PmTbS3 in Pnma was studied in HSE (remark: 4f levels left out), where its computed band gap Eg equals 1.51 eV.
Within HSE, C17H10ClN3O2 in P-1 is found to have a computed band gap Eg of 3.00 eV.
Within HSE, KAtF2 in R-3m is found to have a computed band gap Eg of 2.32 eV.
Within HSE, MgB2O4 (magnesium metaborate) in C2/c is found to have a computed band gap Eg of 8.75 eV.
Within HSE, RbLiCrCl6 in C2 is found to have a computed band gap Eg of 1.27 eV.
Within HSE, BaCe2ZnP4 in Cmcm is found to have a computed band gap Eg of 0.93 eV.
Within HSE, Nb2Ni3Se8 in Pbam is found to have a computed band gap Eg of 0.64 eV.
Within HSE, TlCoZrS3 in P21/m is found to have a computed band gap Eg of 1.09 eV.
La3Ag9Ga2 in Immm was studied in r²SCAN, where its computed band gap Eg equals 0.00 eV.
C8H14N2O7S2 in P2/c was studied in r2SCAN+rVV10, where its computed band gap Eg equals 3.90 eV.
Li7Nb12O24 in P-1 was studied in HSE, where its computed band gap Eg equals 0.00 eV.
Within HSE, NiMnN2 in I-42d is found to have a computed band gap Eg of 0.00 eV.
Cd4MnSe5 in I-4 was studied in HSE, where its computed band gap Eg equals 1.82 eV.
SrHf2F10 in C2/c was studied in HSE, where its computed band gap Eg equals 9.04 eV.
BaNiIn2 in Cmcm was studied in r²SCAN, where its computed band gap Eg equals 0.00 eV.
Experimentally, CuGaO2 (R-3m) has a band gap of 2.55 eV (powder, optical absorption). Within HSE, delafossite copper(I) gallium oxide is found to have a computed band gap Eg of 2.45 eV.
Within HSE, TlDyCdCl6 in P-31c (remark: 4f levels left out) is found to have a computed band gap Eg of 4.67 eV.
Within r²SCAN, Ni2ZrGe in P63/mmc is found to have a computed band gap Eg of 0.00 eV.
Within r²SCAN, Hf3Ti3CoAs2 in P-62m is found to have a computed band gap Eg of 0.00 eV.
Sc2ZrRu in Imm2 was studied in r²SCAN, where its computed band gap Eg equals 0.00 eV.
Within HSE, cubic potassium metaantimonate is found to have a computed band gap Eg of 3.88 eV.
K2PuO3 in C2/m was studied in HSE, where its computed band gap Eg equals 2.73 eV.
Within r2SCAN+rVV10, Rb2Tl2Te2Se in C2/m is found to have a computed band gap Eg of 0.00 eV.
Within HSE, Ba3As2S8 in P21/c is found to have a computed band gap Eg of 2.58 eV.
Within r²SCAN, FeAsP in Pmn21 is found to have a computed band gap Eg of 0.41 eV.
Within r2SCAN+rVV10, C8H24N4O20P4 in P-1 is found to have a computed band gap Eg of 5.62 eV.
YbPdF4 in I4/mcm was studied in HSE, where its computed band gap Eg equals 2.01 eV.
Within HSE, CsBaMnS4 in P21/m is found to have a computed band gap Eg of 1.30 eV.
Within r²SCAN, Ba3ZrRuO7 in I4mm is found to have a computed band gap Eg of 0.00 eV.
LiRaH3 in Pm-3m was studied in HSE, where its computed band gap Eg equals 3.38 eV.
Nb4H3S8 in P-6m2 was studied in HSE, where its computed band gap Eg equals 0.65 eV.
Ca5Rh2Zn5 in C2/m was studied in r²SCAN, where its computed band gap Eg equals 0.00 eV.